Calculated properties

We ran hybrid DFT (HSE06) on the Ag2InGaSe2Te2(100) surface (space group C2, No. 5) (t_film = 6.2 Å) (remark: doubtful: the cells may differ in a second way, such as a distortion that only some of them made, so their differences needn't come from the stated change) and found that its CBM depth below vacuum is 4.2 eV.
When bulk BiTaO4 (P-1) is measured, the band gap is 2.77 eV (powder, UV-visible diffuse reflectance). When the (010) surface of BiTaO4 (space group Cm) (7.9 Å film) is calculated with DFT (r2SCAN), the calculated band gap is 3.4 eV.